DFT results

antiperovskite AlGd$_{3}$C, -1.2% equibiaxial strain in (001)
functional: HSE06
cell volume per atom: 23.9 Å3/atom

TaZn3 (P4/mmm)
functional: PBEsol
bulk modulus K: 133 GPa

CdCuAgGeSe$_{2}$S$_{2}$ (C2)
functional: vdW-DF2
cell volume per atom: 26.5 Å3/atom

rock-salt sodium bromide, [110]–[001] shear strain: +1.12%
functional: r2SCAN
average nearest-neighbour interatomic distance: 2.974 Å
shortest Na–neighbor distance in the first coordination shell: 2.974 Å
maximum distance from Na to its first-shell neighbors: 2.974 Å

cubic Laves phase Cr$_{2}$Nb, [001] axis strained uniaxially by -0.8%
functional: r2SCAN
ρ: 7.926 g/cm3
average nearest-neighbour interatomic distance: 2.576 Å
shortest Nb–neighbor distance in the first coordination shell: 2.849 Å
maximum distance from Nb to its first-shell neighbors: 2.992 Å
average transverse strain: 0.328 %
lab value: unstrained Cr2Nb (C15, Fd-3m): density 7.7 g/cm³ (298 K)

RbNaPH (P3m1)
functional: MACE-MPA-0 (machine-learned potential)
remark: without LO-TO splitting
maximum zone-center phonon frequency (no LO-TO splitting): 2004 1/cm

CoNbSi (F-43m), +4.5% strain along [111], no Poisson relaxation
functional: PBEsol
remark: doubtful
ε$_{s}$: 35.3

CsBiN (C2/m)
functional: r2SCAN+SOC
cell volume per atom: 37.7 Å3/atom

L12 Ni$_{3}$Ge, -4.5% equibiaxial strain in (111)
functional: PBEsol
calculated band-gap energy: 0.00 eV

In$_{2}$YBa (P4/mmm)
functional: HSE06
DOS within ~0.2 eV of E$_{F}$: 0.543 states/eV per atom
mean magnitude of the group velocity on the Fermi surface: 5.519 10⁵ m/s
Voigt–Reuss–Hill shear modulus: 21.22 GPa
Young's modulus (Voigt–Reuss–Hill average): 53.65 GPa
C$_{11}$: 48.20 GPa
C$_{12}$: 34.65 GPa

Ta$_{2}$Hf$_{2}$CN$_{2}$ (Imm2)
functional: PBEsol
bulk modulus K: 266 GPa

HfCu$_{2}$Te$_{3}$ (P2$_{1}$/m)
functional: r2SCAN
minimum optical phonon frequency ω$_{min}$ at the Γ point (imaginary modes negative): 23.96 1/cm

V$_{2}$MgS$_{6}$ (C2/m)
functional: r2SCAN
minimum optical phonon frequency ω$_{min}$ at the Γ point (imaginary modes negative): 86.61 1/cm

Ca$_{9}$Te$_{2}$Se (C2/m)
functional: PBEsol
remark: without LO-TO splitting
maximum zone-center phonon frequency (no LO-TO splitting): 191 1/cm

palmierite (PbK$_{2}$S$_{2}$O$_{8}$)
functional: HSE06
ΔH$_{f}$: -1.75 eV/atom

Ga$_{3}$AlW$_{8}$ (Immm)
functional: PBEsol
Voigt–Reuss–Hill shear modulus: 89.46 GPa
Young's modulus (Voigt–Reuss–Hill average): 238.1 GPa
maximum zone-centre vibrational frequency of the computational cell: 337.1 1/cm
formation energy referenced to the I4/mmm phases of W$_{2}$Al and W$_{2}$Ga: -0.117 meV atom⁻¹
Voigt-Reuss-Hill Poisson ratio ν$_{VRH}$: 0.331
aggregate compressional wave velocity V$_{P}$: 4.784 km s⁻¹

ZnHg$_{4}$SSe$_{4}$ (R3m), cell parameters taken from Cd$_{4}$ZnSSe$_{4}$
functional: MACE-MPA-0 (machine-learned potential)
minimum optical phonon frequency ω$_{min}$ at the Γ point (imaginary modes negative): 15.62 1/cm

BiHgNaS$_{4}$ (I-4)
functional: PBEsol
cell volume per atom: 29.5 Å3/atom

zinc-blende boron arsenide, [001] axis strained uniaxially by -1.5%
functional: PBEsol
energy difference ΔE with respect to the unstrained lattice: 2.383 meV atom⁻¹
uniaxial stress (tension positive): -3.667 GPa

CuLiTi$_{4}$ (Cmmm), cell parameters taken from Zr$_{4}$LiCu
functional: HSE06
calculated band-gap energy: 0.00 eV

Y$_{2}$CdSiO$_{6}$ (R-3)
functional: EV93
electron effective mass: 0.50 m0

Mn$_{2}$BaSb$_{2}$ (I4/mmm), [100] axis strained uniaxially by +3%
functional: MS-B86bl
remark: not the ground state
DOS within ~0.2 eV of E$_{F}$: 0.719 states/eV per atom
degree of spin polarisation around E$_{F}$: -35.65 %
maximum atom-resolved spin moment: 3.768 μB
lab value: Mn2BaSb2 (I4/mmm): ordered moment 3.83 μB (for Mn, at 6 K, by neutron diffraction, on a single crystal)

Ca$_{4}$BaO$_{5}$ (C2/m)
functional: HSE06
calculated direct gap E$_{g}$,dir: 4.780 eV

MgBa$_{2}$As$_{2}$ (Cmc2$_{1}$)
functional: HSE06
calculated band-gap energy: 1.52 eV